Compound, Symmetry, Method, Volume per atom [Å^3/atom], observed
GaGeSb, P-3m1, r²SCAN+rVV10, 26.6, -
AuY2, Pnma, r²SCAN, 26.4, "volume 26.05 Å³/atom (293 K, diffraction)"
SnCu2BaSe4, P3121, r²SCAN+rVV10, 26.1, "SnCu2BaSe4 (Ama2): volume 26.37 Å³/atom (298 K, diffraction)"
ThAl2La6SrN6, Amm2, r²SCAN, 20.9, -
HgCa16Ba7Br48, P3, r²SCAN0, 36.2, -
Hg4Cs, I4/mmm, r²SCAN+rVV10, 31.9, -
Nd2NiO4, I4/mmm, r²SCAN+U, 12.9, volume 12.96 Å³/atom (diffraction)
Ta2O5, I-4m2, r²SCAN, 13.9, Ta2O5 (Pmmm): volume 12.73 Å³/atom (diffraction)
Ni3Te, Cmcm, r²SCAN, 13.6, -
Cd2HgTe3, Cc, r²SCAN+rVV10, 34.6, -
Ge2MoN4, R3m, r²SCAN, 11.6, -
ReTa2P, I-42m, r²SCAN+rVV10, 15.1, -
Li3IrPd4Cd4In4, Fm-3m, rev-vdW-DF2, 17.2, -
Heusler Co2MnSi, Fm-3m, r²SCAN, 10.9, volume 11.09 Å³/atom (diffraction)
Pt8KSi8, P422, r²SCAN, 18.8, -
SnV2O6, C2/m, r²SCAN, 14.3, -
γ-Sn3N4, -, r²SCAN+rVV10, 13.1, -
GaNiLa, Pnma, r²SCAN, 19.6, GaNiLa (P21/c): volume 20.64 Å³/atom (diffraction)
Cd2SiS4, I-42m, r²SCAN+rVV10, 24.2, -
CuAlSi2P4, Pc, r²SCAN, 18.4, -
Mg3TeO6, C2/c, r²SCAN, 11.1, -
SmAl4C3N, C2/m, r²SCAN, 12.2, -
SnCaGeO5, C2/c, HSE, 12.9, -
V5O9, C2/m, r²SCAN, 11.0, V5O9 (P-1): volume 10.00 Å³/atom (diffraction)